DFT results

When V substituting for Si in Zn2SiO4 (I-42d) (1 in 4) is calculated with HSE06 (remark: doubtful), the computed widest gap near the Fermi level is 2.463 eV. Measurements on undoped Zn2SiO4 (willemite, R-3) find a band gap of 5.4 eV. We ran r²SCAN on the neutral Va_P defect (site 2 of 6) in AlGaIn4P6 (P3m1) (48-atom cell, chemical potentials of the pure elements) (remark: doubtful) and found that its defect formation energy is 2.71 eV. When the Hf_Ni defect in nickel oxide (NiO) (R-3m) (1 out of 14) is calculated with PBEsol (remark: doubtful: the moment doesn't fit the electron count, so bands are partly filled on this k-mesh), the computed widest gap near the Fermi level is 0.617 eV and the computed gap between filled and empty levels is 0.000 eV. Experimentally, undoped NiO (R-3m) has a band gap of 4.0 eV (powder, O K-edge x-ray emission and absorption). We ran r²SCAN+SOC on AuCuPt4 (P4/mmm) and found that its density of states within about 0.2 eV of the Fermi level is 0.987 states/eV per atom. When Cl6GeKV(11-20) (P312) (film thickness 9.8 Å) is calculated with TASK, the net moment is 0.22 μB per atom. When the Hg_Ga defect (site 1 of 5) in AlAs3Ga5P3 (P3m1) (1 out of 15) is calculated with r²SCAN, the substitution energy is 1.88 eV. When Hf2N2O3Ti (Amm2) is calculated with LDA (remark: doubtful: it includes the strain energy of another functional's geometry), the energy of formation is -3.09 eV per atom. When the Ru_Cu defect in chalcopyrite copper aluminum diselenide (1 out of 8) is calculated with r²SCAN+D3(BJ), the computed widest gap near the Fermi level is 1.229 eV and the computed gap between filled and empty levels is 1.229 eV. In experiments on undoped CuAlSe2 (chalcopyrite, I-42d), the band gap is 2.71 eV. We ran HSE06 on Cd4FeOSe4(100) (I-4) (film thickness 18.1 Å) (remark: doubtful) and found that its computed band gap is 0.83 eV. We ran optB86b-vdW on the Pb_Al defect (site 3 of 3) in Al3Au8 (R-3c) (1 out of 12) and found that its density of states within about 0.4 eV of the Fermi level is 0.221 states/eV per atom. When C6MoNb2Ta9 (P3m1) (intermediate pair configuration) is calculated with r²SCAN+D3(BJ)-ATM (remark: doubtful: the reference from which the result counts may be unsound), the interaction energy of the pair (negative for attraction) is -0.093 eV. We ran PBEsol on the Ge_Ga defect (site 2 of 3) in AlAu3Ca2Ga4 (C222) (1 out of 12) and found that its density of states within about 0.4 eV of the Fermi level is 0.391 states/eV per atom. We ran PBEsol on CHf3Sb(100) (Cmcm) (film thickness 7.0 Å) and found that its work function is 3.45 eV. When the (001) face of zirconium disulfide (ZrS2) (Fd-3m) (film thickness 5.1 Å) is calculated with PBEsol, the electron affinity is 4.74 eV. We ran PBEsol on FePt2V(100) (Pmmn) (film thickness 8.6 Å) (remark: doubtful) and found that its density of states within about 0.2 eV of the Fermi level is 0.724 states/eV per atom, its spin polarisation near the Fermi level is -42.17 % and its largest spin moment on one atom is 2.744 μB. We ran HSE06 on Mo4NbW(010) (Cmm2) (film thickness 11.2 Å) and found that its computed band gap is 0.00 eV. We ran WC on scheelite-type barium tungstate and found that its elastic constant C44 is 27.98 GPa, its Poisson's ratio (Hill average) is 0.326, its longitudinal speed of sound in a polycrystal is 3.898 km/s, its transverse speed of sound in a polycrystal is 1.979 km/s and its elastic Debye temperature is 259.1 K. When Zr4CN3 (P-3m1) is calculated with r²SCAN, the lattice constant a is 3.210 Å, the lattice constant c is 11.05 Å, the density is 7.058 g/cm³, the mean distance to the nearest neighbour is 2.293 Å and the shortest distance between two atoms is 2.287 Å. We ran PBEsol+SOC on the neutral Va_Ni defect (site 1 of 3) in Ni7V (P-6m2) (24-atom simulation cell) and found that its density of states within about 0.4 eV of the Fermi level is 1.458 states/eV per atom, its net spin moment of the cell is 2.092 μB, its largest spin moment on one atom is 0.276 μB and its largest orbital moment on one atom, in size is 0.033 μB. When KRhSe2(10-10) (P-3m1) (film thickness 9.9 Å) is calculated with PBEsol, the ionization potential is 4.00 eV. We ran mBEEF on CuLaPdSn2 (P2_1/m) (remark: doubtful: it includes the strain energy of another functional's geometry) and found that its energy of formation is -0.78 eV per atom. When the neutral Va_Mg defect in Ga4MgV2 (I4/mmm) (28-atom simulation cell) is calculated with r²SCAN+SOC, the density of states within about 0.4 eV of the Fermi level is 0.503 states/eV per atom. We ran PBEsol on CaGa2Pt(001) (Cmcm) (film thickness 3.5 Å) and found that its work function is 3.62 eV. When CuMgZr4 (P4/mmm) is calculated with EAM (force field), the shear modulus (Hill average) is 32.83 GPa, the Young's modulus (Hill average) is 88.51 GPa, the elastic constant C11 is 132.6 GPa, the elastic constant C12 is 66.53 GPa, the elastic constant C13 is 90.90 GPa and the elastic constant C33 is 112.5 GPa. We ran SCAN+rVV10 on the W_Ta defect (4-fold site) in ordered Ta5Ge2.5Si0.5 (F222) (1 out of 20) (remark: doubtful: it includes the strain energy of another functional's geometry) and found that its substitution energy is 0.98 eV. We ran PBEsol on a neutral B-on-Fe antisite (site 1 of 3) in Fe7B3 (P63mc) (40-atom cell, Fe-rich) and found that its defect formation energy is 2.59 eV. When Al4O2PbTi11 (Pm) (near pair) is calculated with HSE06 (remark: doubtful: it includes the strain energy of another functional's geometry), the interaction energy of the pair (negative for attraction) is -0.204 eV. We ran r²SCAN on AlInSrTe4(100) (P4/nbm) (film thickness 4.1 Å) and found that its ionization potential is 5.67 eV. We ran PBEsol+D3 on ordered Cd0.8Hg0.2Se0.2Te0.8 (I-4) and found that its volume is 32.2 Å³ per atom. When ScHfZrZn3 (I4/mmm) is calculated with vdW-DF3-opt1, the computed band gap is 0.00 eV. When lithium peroxide (LiO) (C2/m) is calculated with r²SCAN, the lattice constant a is 5.617 Å, the lattice constant b is 3.475 Å, the lattice constant c is 3.874 Å, the density is 2.180 g/cm³, the mean distance to the nearest neighbour is 1.733 Å and the mean distance from Li to its 5 nearest neighbours is 1.977 Å. In the lab, LiO (P63/mmc) shows a density of 2.26 g/cm³. When the neutral Va_Y defect in Al3PtSi2Y3 (P-62m) (27-atom cell, chemical potentials of the pure elements) is calculated with r²SCAN, the defect formation energy is 2.84 eV.